Q: What does CHGNet 0.3.0 (machine-learned potential) give for gamma′-Ni<sub>3</sub>Ga (fixed Ni<sub>3</sub>Si cell)?
A: The polycrystalline shear modulus in the Voigt-Reuss-Hill approximation is 51.73 GPa, the VRH Young's modulus is 145.4 GPa, the elastic stiffness coefficient c<sub>11</sub> is 292.6 GPa, the elastic stiffness coefficient c<sub>12</sub> is 238.8 GPa, the elastic stiffness coefficient c<sub>44</sub> is 79.94 GPa and the VRH Poisson's ratio is 0.406.
As measured, unstrained Ni3Ga (Pm-3m) has a C11 of 191.1 GPa (rectangular parallelepiped resonance), a C12 of 123.2 GPa (rectangular parallelepiped resonance) and a C44 of 107.5 GPa (rectangular parallelepiped resonance).

Q: What does DFT-PBE give for LaTiBiO<sub>6</sub> (P312)?
A: The polycrystalline shear modulus in the Voigt-Reuss-Hill approximation is 44.94 GPa, the VRH Young's modulus is 119.9 GPa, the elastic stiffness coefficient c<sub>11</sub> is 211.3 GPa, the elastic stiffness coefficient c<sub>12</sub> is 115.5 GPa and the elastic stiffness coefficient c<sub>13</sub> is 81.64 GPa.

Task: estimate the EAM (force field) result for Fe<sub>3</sub>PtPd<sub>4</sub>Ni<sub>4</sub> (Pmm2).
Answer: polycrystalline shear modulus in the Voigt-Reuss-Hill approximation 54.52 GPa, VRH Young's modulus 147.8 GPa, VRH Poisson's ratio 0.355, isotropic aggregate V<sub>P</sub> 4.665 km/s, polycrystalline transverse sound velocity 2.209 km/s and θ<sub>D</sub> from the mean sound velocity 317.4 K

Task: estimate the DFT-PBEsol result for NbN (niobium nitride) (I4<sub>1</sub>md).
Answer: polycrystalline shear modulus in the Voigt-Reuss-Hill approximation 249.8 GPa, VRH Young's modulus 601.6 GPa, elastic stiffness coefficient c<sub>11</sub> 733.2 GPa, elastic stiffness coefficient c<sub>12</sub> 158.0 GPa and elastic stiffness coefficient c<sub>13</sub> 154.4 GPa
In the lab, NbN (hexagonal epsilon, P63/mmc) shows a shear modulus of 201 GPa (ceramic, 300 K, ultrasonic measurements). In the lab, NbN (hexagonal) shows a Young's modulus of 480 GPa.

Q: What does PET-OMat-S+D3(BJ) (machine-learned potential) give for TiSiC2 (P3m1)?
A: The polycrystalline shear modulus in the Voigt-Reuss-Hill approximation is 76.57 GPa, the VRH Young's modulus is 201.7 GPa, the elastic stiffness coefficient c<sub>11</sub> is 335.8 GPa, the elastic stiffness coefficient c<sub>12</sub> is 115.0 GPa, the elastic stiffness coefficient c<sub>13</sub> is 102.4 GPa and the elastic stiffness coefficient c<sub>33</sub> is 341.8 GPa.

Task: estimate the DFT (LDA) result for InTe (indium monotelluride) (P6<sub>3</sub>/mmc).
Answer: polycrystalline shear modulus in the Voigt-Reuss-Hill approximation 13.33 GPa, VRH Young's modulus 33.82 GPa, elastic stiffness coefficient c<sub>11</sub> 57.49 GPa, elastic stiffness coefficient c<sub>12</sub> 18.44 GPa, elastic stiffness coefficient c<sub>13</sub> 11.16 GPa and elastic stiffness coefficient c<sub>33</sub> 33.13 GPa

Q: What does MACE-MPA-0 (machine-learned potential) give for Ga<sub>3</sub>NPAs (P3m1)?
A: The polycrystalline shear modulus in the Voigt-Reuss-Hill approximation is 34.22 GPa, the VRH Young's modulus is 89.73 GPa, the elastic stiffness coefficient c<sub>11</sub> is 120.2 GPa, the elastic stiffness coefficient c<sub>12</sub> is 57.09 GPa, the elastic stiffness coefficient c<sub>13</sub> is 51.43 GPa and the elastic stiffness coefficient c<sub>33</sub> is 155.0 GPa.

Task: estimate the DFT-PBE result for GaP (gallium phosphide).
Answer: polycrystalline shear modulus in the Voigt-Reuss-Hill approximation 50.80 GPa, VRH Young's modulus 124.9 GPa, elastic stiffness coefficient c<sub>11</sub> 125.2 GPa, elastic stiffness coefficient c<sub>12</sub> 52.78 GPa and elastic stiffness coefficient c<sub>44</sub> 63.72 GPa
In experiments on GaP (F-43m), the shear modulus is 56 GPa (polycrystal, 298 K), the Young's modulus is 142 GPa, the C11 is 141.2 GPa (single crystal, 300 K), the C12 is 62.5 GPa (cubic, single crystal) and the C44 is 70 GPa.

Q: What does SevenNet-l3i5 (machine-learned potential) give for ordered Hf<sub>0.375</sub>Ti<sub>0.625</sub>N (P4/mmm)?
A: The polycrystalline shear modulus in the Voigt-Reuss-Hill approximation is 133.0 GPa, the VRH Young's modulus is 342.6 GPa, the E − E(Pmmm ordering) is 0.010 meV/atom, the VRH Poisson's ratio is 0.288, the isotropic aggregate V<sub>P</sub> is 7.137 km/s and the polycrystalline transverse sound velocity is 3.896 km/s.

Q: What does DFT (LDA) give for cubic BaTiO3 (Pm-3m)?
A: The polycrystalline shear modulus in the Voigt-Reuss-Hill approximation is 124.7 GPa, the VRH Young's modulus is 308.0 GPa, the elastic stiffness coefficient c<sub>11</sub> is 344.2 GPa, the elastic stiffness coefficient c<sub>12</sub> is 118.6 GPa and the elastic stiffness coefficient c<sub>44</sub> is 133.3 GPa.
Experiment gives BaTiO3 (Pm-3m) a Young's modulus of 120 GPa (cubic, ceramic, above Tc), a C11 of 214 GPa (cubic), a C12 of 140 GPa (cubic) and a C44 of 119 GPa (cubic). Experiment gives BaTiO3 (P4mm) a shear modulus of 37 GPa (298 K).

Task: estimate the MACE-MPA-0 (machine-learned potential) result for ZnCdSb<sub>2</sub>O<sub>7</sub> (Imma).
Answer: polycrystalline shear modulus in the Voigt-Reuss-Hill approximation 81.33 GPa, VRH Young's modulus 206.0 GPa, VRH Poisson's ratio 0.267, isotropic aggregate V<sub>P</sub> 6.287 km/s, polycrystalline transverse sound velocity 3.547 km/s and θ<sub>D</sub> from the mean sound velocity 506.8 K

Task: estimate the DFT-r2SCAN result for Al<sub>3</sub>P<sub>2</sub>As (Imm2).
Answer: polycrystalline shear modulus in the Voigt-Reuss-Hill approximation 49.38 GPa, VRH Young's modulus 124.2 GPa, VRH Poisson's ratio 0.258, Vickers hardness H<sub>V</sub> from an empirical formula 7.457 GPa and isotropic aggregate V<sub>P</sub> 7.311 km/s

Q: What does SevenNet-l3i5+D3(BJ) (machine-learned potential) give for ordered Na<sub>0.5</sub>Li<sub>0.5</sub>S (P6<sub>3</sub>/mmc)?
A: The polycrystalline shear modulus in the Voigt-Reuss-Hill approximation is 6.00 GPa, the VRH Young's modulus is 17.15 GPa, the elastic stiffness coefficient c<sub>11</sub> is 62.19 GPa, the elastic stiffness coefficient c<sub>12</sub> is 31.71 GPa, the elastic stiffness coefficient c<sub>13</sub> is 25.74 GPa and the elastic stiffness coefficient c<sub>33</sub> is 75.78 GPa.

Task: estimate the PET-OMat-S (machine-learned potential) result for CaZrC<sub>4</sub> (P2/m) (ordering with P-1 symmetry, 67% of pairs unlike) (remark: doubtful).
Answer: polycrystalline shear modulus in the Voigt-Reuss-Hill approximation 41.72 GPa, VRH Young's modulus 110.7 GPa, highest phonon frequency at q = 0 for the cell used in the calculation 1735 cm^-1, E − E(C2/m ordering) 89.69 meV/atom, VRH Poisson's ratio 0.327 and isotropic aggregate V<sub>P</sub> 6.480 km/s

Q: What does MACE-MPA-0 (machine-learned potential) give for NaLiTaNbO6 (R3)?
A: The polycrystalline shear modulus in the Voigt-Reuss-Hill approximation is 56.17 GPa, the VRH Young's modulus is 139.7 GPa, the elastic stiffness coefficient c<sub>11</sub> is 171.0 GPa, the elastic stiffness coefficient c<sub>12</sub> is 39.89 GPa, the elastic stiffness coefficient c<sub>13</sub> is 52.09 GPa and the elastic stiffness coefficient c<sub>33</sub> is 190.1 GPa.

Q: What does PET-OMAD-S (machine-learned potential) give for ordered Sn<sub>0.1</sub>Ge<sub>0.9</sub> (Cm)?
A: The polycrystalline shear modulus in the Voigt-Reuss-Hill approximation is 34.44 GPa, the VRH Young's modulus is 86.59 GPa, the VRH Poisson's ratio is 0.257, the Vickers hardness H<sub>V</sub> from an empirical formula is 5.200 GPa, the isotropic aggregate V<sub>P</sub> is 4.431 km/s and the polycrystalline transverse sound velocity is 2.533 km/s.

Task: estimate the RPBE+D3 result for InB<sub>3</sub>P<sub>4</sub> (P-43m) (remark: doubtful).
Answer: polycrystalline shear modulus in the Voigt-Reuss-Hill approximation 75.14 GPa, VRH Young's modulus 186.2 GPa, elastic stiffness coefficient c<sub>11</sub> 202.8 GPa, elastic stiffness coefficient c<sub>12</sub> 77.12 GPa, elastic stiffness coefficient c<sub>44</sub> 84.67 GPa and VRH Poisson's ratio 0.239

Task: estimate the MACE-MPA-0 (machine-learned potential) result for BaPbO2 (R-3m).
Answer: polycrystalline shear modulus in the Voigt-Reuss-Hill approximation 8.46 GPa, VRH Young's modulus 23.66 GPa, elastic stiffness coefficient c<sub>11</sub> 47.88 GPa, elastic stiffness coefficient c<sub>12</sub> 22.59 GPa, elastic stiffness coefficient c<sub>13</sub> 28.84 GPa and elastic stiffness coefficient c<sub>33</sub> 126.7 GPa

Q: What does rev-vdW-DF2 give for GaN (gallium nitride) (P-6m2)?
A: The polycrystalline shear modulus in the Voigt-Reuss-Hill approximation is 43.39 GPa, the VRH Young's modulus is 112.0 GPa, the elastic stiffness coefficient c<sub>11</sub> is 395.4 GPa, the elastic stiffness coefficient c<sub>12</sub> is 215.5 GPa and the elastic stiffness coefficient c<sub>13</sub> is 20.46 GPa.
As measured, GaN (P63mc) has a shear modulus of 118 GPa. As measured, GaN (hexagonal, P63mc) has a Young's modulus of 305 GPa (Voigt average of measured single-crystal stiffnesses).

Task: estimate the SevenNet-0+D3(BJ) (machine-learned potential) result for Zr<sub>4</sub>N<sub>4</sub>SO (Cm).
Answer: polycrystalline shear modulus in the Voigt-Reuss-Hill approximation 40.10 GPa, VRH Young's modulus 101.2 GPa, VRH Poisson's ratio 0.262, isotropic aggregate V<sub>P</sub> 5.072 km/s, polycrystalline transverse sound velocity 2.879 km/s and θ<sub>D</sub> from the mean sound velocity 377.4 K

Task: estimate the rigid-ion Morse (force field) result for ordered Sn<sub>0.5</sub>Ge<sub>0.25</sub>Si<sub>0.25</sub>O<sub>2</sub> (Cmmm).
Answer: polycrystalline shear modulus in the Voigt-Reuss-Hill approximation 130.4 GPa, VRH Young's modulus 333.9 GPa, VRH Poisson's ratio 0.281, isotropic aggregate V<sub>P</sub> 8.284 km/s, polycrystalline transverse sound velocity 4.576 km/s and θ<sub>D</sub> from the mean sound velocity 696.4 K

Task: estimate the SevenNet-l3i5 (machine-learned potential) result for rock-salt PbSe (Fm-3m).
Answer: polycrystalline shear modulus in the Voigt-Reuss-Hill approximation 21.41 GPa, VRH Young's modulus 55.59 GPa, elastic stiffness coefficient c<sub>11</sub> 102.1 GPa, elastic stiffness coefficient c<sub>12</sub> 17.73 GPa, elastic stiffness coefficient c<sub>44</sub> 13.10 GPa and VRH Poisson's ratio 0.298
Experimentally, PbSe (Fm-3m) has a shear modulus of 25.4 GPa, a Young's modulus of 64.8 GPa, a C11 of 124 GPa (300 K), a C12 of 19.3 GPa (300 K), a C44 of 16 GPa (cubic) and a Poisson's ratio of 0.28.

Q: What does DFT-PBEsol give for wurtzite InP (P63mc)?
A: The polycrystalline shear modulus in the Voigt-Reuss-Hill approximation is 32.20 GPa, the VRH Young's modulus is 83.39 GPa, the elastic stiffness coefficient c<sub>11</sub> is 114.3 GPa, the elastic stiffness coefficient c<sub>12</sub> is 49.83 GPa and the elastic stiffness coefficient c<sub>13</sub> is 37.45 GPa.
As measured, InP (F-43m) has a Young's modulus of 95 GPa (polycrystal). As measured, InP (zincblende, F-43m) has a shear modulus of 36.5 GPa (isotropic polycrystal average).

Q: What does PET-MAD-S 1.6 (machine-learned potential) give for LiAgCl<sub>2</sub> (P4/mmm)?
A: The polycrystalline shear modulus in the Voigt-Reuss-Hill approximation is 12.77 GPa, the VRH Young's modulus is 34.81 GPa, the elastic stiffness coefficient c<sub>11</sub> is 59.08 GPa, the elastic stiffness coefficient c<sub>12</sub> is 38.00 GPa, the elastic stiffness coefficient c<sub>13</sub> is 30.69 GPa and the elastic stiffness coefficient c<sub>33</sub> is 64.47 GPa.